Computed values

formula  symmetry  expt.  functional  result
Cs2Hg3Sn2S8  P-1  -  r²SCAN, of the electrons alone, at long wavelengths  birefringence 0.175; refractive index 2.255
H1 O1 Pa1  F-43m  -  r²SCAN  formation enthalpy -2.0 eV atom⁻¹
Cd1 Lu1 Pd2  Fm-3m  -  r²SCAN  energy width of the hyperbolic regime 0.00 eV; chroma C* 21; L* 77; redness (a*) 1; b* (yellowness/blueness) 21; minimum principal-axis plasma energy ħω_p,min 7.01 eV
beta-SnS  Cmcm  SnS (alpha-SnS, orthorhombic Pnma): band gap 1.05 eV  HSE06  calculated electronic band gap 0.5 eV